DFT results

Q: What does DFT-PBE give for a SrCaSi(001) slab (space group Pnma) (d$_{slab}$ = 9.0 Å)?
A: The computed minimum direct band gap is 0.606 eV.

When InSe (R3m) is measured, the smallest direct gap is 1.35 eV (rhombohedral).
Q: What does HSE06@PBE give for indium monoselenide (space group R3m)?
A: The computed minimum direct band gap is 0.889 eV.

Q: What does BLYP give for a niobium nitride(110) slab (space group I4$_1$md) (d$_{slab}$ = 7.1 Å)?
A: The computed minimum direct band gap is 0.190 eV.

Q: What does GLLB-SC give for SnSSe (space group Cm) (remark: doubtful: the k-points may have missed a band edge, or a crossing of bands)?
A: The computed minimum direct band gap is 1.623 eV.

Q: What does HSE03 give for the (100) surface of KC (space group Immm) (11.7 Å film)?
A: The computed minimum direct band gap is 3.758 eV.

Task: estimate the HSE06@PBE result for an ultrathin sheet of Bi$_3$SbTe$_6$ (space group Pm) (2 monolayers).
Answer: computed minimum direct band gap 0.935 eV

Task: estimate the DFT-HSE06 result for ZnHgTe$_2$ (space group R3m).
Answer: computed minimum direct band gap 0.676 eV

Q: What does HSE06@PBE give for a hafnium silicate(010) slab (space group Cmmm) (d$_{slab}$ = 16.4 Å)?
A: The computed minimum direct band gap is 3.409 eV.

Q: What does DFT-r2SCAN give for Sr2H3I (space group P-3m1)?
A: The computed minimum direct band gap is 3.198 eV.

Q: What does DFT-PBE give for an ultrathin sheet of InGaSe$_2$ (space group C2/m) (4 monolayers)?
A: The computed minimum direct band gap is 0.907 eV.

Task: estimate the DFT (LDA) result for an ultrathin sheet of Ge$_2$AsP (space group Cm) (2 monolayers).
Answer: computed minimum direct band gap 0.959 eV

Task: estimate the DFT (LDA) result for a two-dimensional (2D) nanosheet of InBiI2Br4 (space group P1) (1 layer thick).
Answer: computed minimum direct band gap 2.153 eV

Q: What does DFT-PBEsol give for a Mg$_4$S$_3$Te(11$\bar{2}$0) slab (space group P3m1) (d$_{slab}$ = 6.2 Å)?
A: The computed minimum direct band gap is 2.622 eV.

Q: What does DFT-HSE06 give for Ba3Sc2O6 (space group I4/mmm)?
A: The computed minimum direct band gap is 3.509 eV.

Q: What does PBE+D2 give for an ultrathin sheet of ZrSSe (space group R3m) (3 monolayers)?
A: The computed minimum direct band gap is 0.915 eV.

Experimentally, bulk Cu2O (Pn-3m) has a band gap of 2.2 eV (direct).
Q: What does vdW-DF-C09 give for a cuprite cuprous oxide(111) slab (d$_{slab}$ = 9.8 Å)?
A: The computed minimum direct band gap is 0.597 eV.

As measured, InGaS3 (P61) has a band gap of 2.73 eV (imaging spectroscopic ellipsometry).
Q: What does HSE06@PBE give for InGaS3 (space group R3c)?
A: The computed minimum direct band gap is 1.465 eV.

Q: What does DFT-PBEsol give for a BiSbSe$_3$(100) slab (space group Pnma) (d$_{slab}$ = 17.4 Å)?
A: The computed minimum direct band gap is 0.977 eV.

When MgGeN2 (Pna21) is measured, the band gap is 4.28 eV (film, optical transmittance).
Task: estimate the PBE+D3(BJ) result for magnesium germanium nitride (space group P3m1) (remark: doubtful: the gap is so narrow that the bands may be crossed or inverted).
Answer: computed minimum direct band gap 0.020 eV

Task: estimate the DFT-r2SCAN result for the (100) surface of LaCoSi (space group P4/nmm) (4.0 Å film).
Answer: computed minimum direct band gap 0.442 eV

Measurements on bulk SiO2 (P42/mnm) find an optical gap of 8.75 eV (single crystal, 290 K, optical absorption threshold).
Q: What does DFT-r2SCAN give for the (0001) surface of alpha-quartz SiO2 (space group P3221) (10.9 Å film)?
A: The computed minimum direct band gap is 4.510 eV.

In the lab, AlAs (F-43m) shows a smallest direct gap of 3.02 eV (at room temperature).
Task: estimate the PBEsol+D3(BJ)-ATM result for zinc-blende AlAs (space group F-43m).
Answer: computed minimum direct band gap 2.094 eV

Task: estimate the DFT-PBE result for a wolframite-type zinc tungstate(001) slab (d$_{slab}$ = 7.5 Å).
Answer: computed minimum direct band gap 2.972 eV

Task: estimate the DFT-PBE result for the (11-20) surface of In3Ga2AsSb4 (space group R3m) (9.0 Å film).
Answer: computed minimum direct band gap 0.745 eV

Task: estimate the vdW-DF-cx result for a SnGeO$_4$(100) slab (space group Cmmm) (d$_{slab}$ = 6.5 Å).
Answer: computed minimum direct band gap 1.002 eV

Task: estimate the r2SCAN+D4 result for a slab cut parallel to the (100) plane of In$_2$NP (ca. 8 Å thick, in the ordered crystal's own setting, outermost P sites occupied by As).
Answer: computed minimum direct band gap 1.193 eV

In experiments on AlN (F-43m), the smallest direct gap is 5.93 eV (film, spectroscopic ellipsometry).
Q: What does revPBE+D3(BJ) give for a cubic aluminum nitride(110) slab (space group F$\bar{4}$3m) (d$_{slab}$ = 10.8 Å)?
A: The computed minimum direct band gap is 2.841 eV.

Task: estimate the DFT-PBEsol result for a NaLiSe(110) slab (space group F$\bar{4}$3m) (d$_{slab}$ = 13.8 Å) (remark: doubtful: the cells may differ in a second way, such as a distortion that only some of them made, so their differences needn't come from the stated change).
Answer: computed minimum direct band gap 2.253 eV

Experimentally, GaP0.5As0.5 (alloy, F-43m) has a smallest direct gap of 2.04 eV (polycrystal, 1e+17 carriers per cm³, 300 K, electroreflectance).
Task: estimate the DFT-PBE result for Ga$_2$PAs (space group Pmc2$_1$).
Answer: computed minimum direct band gap 0.822 eV

When PbTe (rocksalt, Fm-3m) is measured, the smallest direct gap is 0.32 eV (300 K).
Task: estimate the DFT-HSE06 result for lead telluride (space group P6$_3$/mmc).
Answer: computed minimum direct band gap 0.525 eV

Q: What does HSE06@PBE give for a SiSn(11$\bar{2}$0) slab (space group P3m1) (6.4 Å slab, dangling bonds saturated with H)?
A: The computed minimum direct band gap is 2.036 eV.

Q: What does HSE06@PBE give for a γ-yttrium disilicate(010) slab (d$_{slab}$ = 10.8 Å)?
A: The computed minimum direct band gap is 5.900 eV.